Calculated properties

1. TaRh2B2 in P31, trigonal: DFT-PBEsol formation energy per atom -0.63 eV per atom
2. Li2CuVO4 in I-42m, tetragonal: DFT-HSE06 calculated direct band gap 2.54 eV
3. ThIn3 in I4/mmm, tetragonal: DFT-r2SCAN V/N 26.8 A^3/atom; vs measured: ThIn3 (Pm-3m): volume = 30.51 Å³/atom (diffraction)
4. Ba2HfTe2Se2 in I4/mmm, tetragonal: r²SCAN, of the electrons alone, at long wavelengths linear birefringence 0.089, index of refraction (n) 2.872
5. Rb2PtS2 in Immm: r²SCAN+rVV10 V/N 25.8 A^3/atom; vs measured: volume = 26.33 Å³/atom (diffraction)
6. Pt2InAl in I4/mcm, tetragonal: DFT-PBE net spin moment 0.00 Bohr magnetons per atom
7. KBi in P4/mmm, tetragonal: r²SCAN+rVV10 V/N 33.1 A^3/atom
8. NiTeO4 in P21/c, monoclinic: r²SCAN+rVV10 maximum atomic magnetic moment μ_max 1.64 μB, magnetic polarization J 0.00 T, energy of the lowest non-ferromagnetic order relative to the ferromagnetic state -32 meV per magnetic atom
9. Ag2Te in P21/c, monoclinic: DFT-HSE06 density 7.44 g/cm³, energy above the convex hull of competing phases 17 meV atom⁻¹; vs measured: density = 8.4 g/cm³ (hessite, calculated from X-ray cell)
10. Ba2GaTaO6 in Fm-3m, cubic: DFT-r2SCAN maximum eigenvalue of the hole effective-mass tensor 2.03 m_0, energy separation between the highest and second-highest valence bands at the VBM k-point 0.00 eV, minimum interband spacing to the next-higher band over near-edge electron states 0.00 eV, minimum splitting between the top two valence bands near the VBM 0.00 eV, energy separation between the CBM and the opposite-spin conduction band edge 0.00 eV, absolute VBM offset between spin channels 0.00 eV
11. Sr2Ge2TeO9 in I222, orthorhombic: DFT-r2SCAN static dielectric constant κ 10.8
12. K3NbO4 in P63mc, hexagonal: DFT-r2SCAN V/N 21.7 A^3/atom
13. AsPSe3 in R3, rhombohedral: DFT-r2SCAN density 4.50 g/cm³, energy above the convex hull of competing phases 93 meV atom⁻¹, cohesive energy 2.79 eV per atom
14. TaSeS in R3m: DFT-r2SCAN V/N 21.9 A^3/atom
15. ThOs in Pm-3m, cubic: r²SCAN+rVV10 maximum atomic magnetic moment μ_max 0.35 μB, magnetic polarization J 0.00 T, spin polarization ratio at the Fermi energy (absolute value) 0.0 %, energy of the lowest non-ferromagnetic order relative to the ferromagnetic state -15.1 meV per magnetic atom
16. SrAgAl in P213, cubic: r²SCAN with the coupling to phonons electronic specific heat coefficient γ calculated with r2SCAN 2.69 mJ/(mol K²)